ordered Na2Se2.5S0.5 in Cm, monoclinic by LDA => enthalpy of formation -0.65 eV atom⁻¹
wurtzite indium(III) nitride in P63mc, hexagonal, (11-20) facet, 8.8 Å thin film by PBEsol => computed minimum direct energy gap 0.450 eV [measured: bulk InN (wurtzite, P63mc): band gap 0.7 eV (298 K, approximate)]
SnPt2Se6 in P-3m1, In substituting for Pt, 25% In by r2SCAN+D3(BJ) => unit cell dimension a 3.783 angstrom, c-axis lattice parameter 16.72 angstrom, average distance from the dopant site to its 6 nearest neighbors 2.721 angstrom, volumetric strain based on volume per atom 1.198 %
ordered Mg0.2Cd0.2Zn0.6Se in Imm2, orthorhombic, (100) facet, 8.2 Å thin film by PBEsol => computed minimum direct energy gap 1.764 eV
CaLaCu4Ge4 in C2/m, monoclinic, (010) facet, 4.2 Å thin film by PET-OMAD-S (machine-learned potential) => surface energy σ 1.18 J/m2
Ti2Fe3Ga in P63/mmc, hexagonal by PBEsol (remark: doubtful) => near-Fermi-level density of states (DOS, window half-width ≈ 0.4 eV) 0.725 states/eV per atom, spin polarisation near the Fermi level 7.24 %, largest single-site spin moment (m_max) 1.627 μB
ordered Al0.5In0.5N in R-3m, rhombohedral by HSE06 => computed bandgap energy 3.35 eV [measured: Al0.5In0.5N (alloy, wurtzite, P63mc): optical gap 2.56 eV (film, sputtered on sapphire, degenerate n-type 10^20-10^21 cm-3, Burstein-Moss shifted)]
wurtzstannite silver zinc tin sulfide, Br_S defect (site 1 of 3), 1/16 substitution by PBEsol => computed energy separation between the highest filled and lowest empty states 0.000 eV
WSi3C4 in P-43m, cubic by PBEsol => computed bandgap energy 0.00 eV
boron nitride in P-6m2, hexagonal by LDA => mean atomic volume 8.6 Å3/atom [measured: BN (F-43m): volume 5.91 Å³/atom (diffraction)]
YInAl2O6 in R3, rhombohedral by MACE-MPA-0 (machine-learned potential) => bulk modulus 175 GPa
ordered Al0.375Ga0.625Te0.25Se0.25S0.5 in P1, triclinic by SevenNet-l3i5 (machine-learned potential) => enthalpy of formation -0.55 eV atom⁻¹
L12 Ni3Fe in Pm-3m by PBE => unit cell dimension a 3.541 angstrom, mass per unit volume 8.672 g cm⁻³, average nearest-neighbor distance 2.504 angstrom, separation of the closest pair of atoms 2.504 angstrom [measured: a = 3.552 Å (ordered Cu3Au type)]
ordered Zn0.25Cd0.75Te in P-43m, cubic by bond-order (force field) => Hill shear modulus 18.13 GPa, Young's modulus E in the Hill approximation 47.20 GPa, CdTe–ZnTe mixing energy (F-43m endmembers as reference) 10.14 meV/atom, Hill-averaged Poisson ratio 0.302, polycrystalline longitudinal elastic wave velocity vl 3.298 km/s, vt (polycrystal) 1.756 km/s
Fe8Co5Ni3 in P2/m, monoclinic, Ga_Co defect (next to 1 Co, 8 Fe and 3 Ni), 1/10 substitution by PBEsol => unit cell dimension a 4.977 angstrom, lattice parameter b 3.491 angstrom, c-axis lattice parameter 10.27 angstrom, average distance from the dopant site to its 12 nearest neighbors 2.516 angstrom, volumetric strain based on volume per atom -1.015 %
MnGaSn in P4/nmm, tetragonal by LDA => total magnetic moment per atom 0.53 μB/atom
GaAs in P3m1, Fe substituting for Ga, 1 in 18 by SevenNet-0 (machine-learned potential) => substitution energy E_sub 1.59 eV
CoNiB in Fmmm, orthorhombic, (110) facet, 7.2 Å thin film by PBE => total magnetic moment per atom 0.35 μB/atom
Zn2InAl3O8 in P1, neutral Al vacancy (site 3 of 3), 28-atom cell, from the pure elements by PBE+D3(BJ) (remark: doubtful: it includes the strain energy of another functional's geometry) => energy of formation 11.47 eV
WMo2S3Se3 in Cm by r2SCAN+D3(BJ) => average layer spacing d_avg 6.375 angstrom
ordered Mg0.2Cd0.4Zn0.4Te0.1S0.9 in R3m, rhombohedral, long dopant–dopant distance by LDA (remark: doubtful: it includes the strain energy of another functional's geometry) => defect–defect interaction energy (negative if attractive) -0.527 eV
TaTi in Pm-3m, cubic, (110) facet, 6.9 Å thin film by PBE => near-Fermi-level density of states (DOS, window half-width ≈ 0.2 eV) 1.674 states/eV per atom
ZrSSe in Imma, orthorhombic, (110) facet, 10.7 Å thin film by PET-OMat-S (machine-learned potential) => surface energy σ 0.40 J/m2
ordered Cd0.8Hg0.2Te in Imm2, orthorhombic, (100) facet, 4.7 Å thin film by PBE => electron affinity 3.59 eV
Sn3SiS8 in C2 by r2SCAN (remark: doubtful: it includes the strain energy of another functional's geometry) => SnS2–SiS2 mixing energy (I-42d endmembers as reference) -5.888 meV/atom
ScAlP2 in P3m1, trigonal, Si_P defect (next to 1 Al and 3 Sc), x_Si = 5.56% by PBEsol => total magnetization of the cell 1 μB, largest single-site spin moment (m_max) 0.211 μB
Cs2NO8I in I-4m2, tetragonal by PBEsol (remark: doubtful: it includes the strain energy of another functional's geometry) => enthalpy of formation -0.54 eV atom⁻¹
NiAl2 in Immm by PBE => unit cell dimension a 3.108 angstrom, lattice parameter b 3.263 angstrom, c-axis lattice parameter 7.995 angstrom, mass per unit volume 4.614 g cm⁻³, average nearest-neighbor distance 2.551 angstrom, separation of the closest pair of atoms 2.534 angstrom
ferroelectric LiTaO3 in R3c by r2SCAN (remark: doubtful) => harmonic mean of the directional hole effective masses 1.959 m₀
ordered Sc0.8In0.2N in I4/m, tetragonal, (100) facet, 3.6 Å thin film by PBE => average nearest-neighbor distance 2.118 angstrom, film thickness measured between the outermost atomic centers 3.078 angstrom, separation of the closest pair of atoms 2.087 angstrom
PtPdSi in F-43m, Ag substituting for Pd, 1 in 8 by PET-OMAD-S (machine-learned potential) => substitution energy E_sub 1.64 eV
ordered Hf0.5Zr0.5Mo1.5W0.5 in R3m, rhombohedral by PBE => near-Fermi-level density of states (DOS, window half-width ≈ 0.4 eV) 0.576 states/eV per atom, HfZrW4–HfZrMo4 mixing energy (F-43m endmembers as reference) 2.050 meV/atom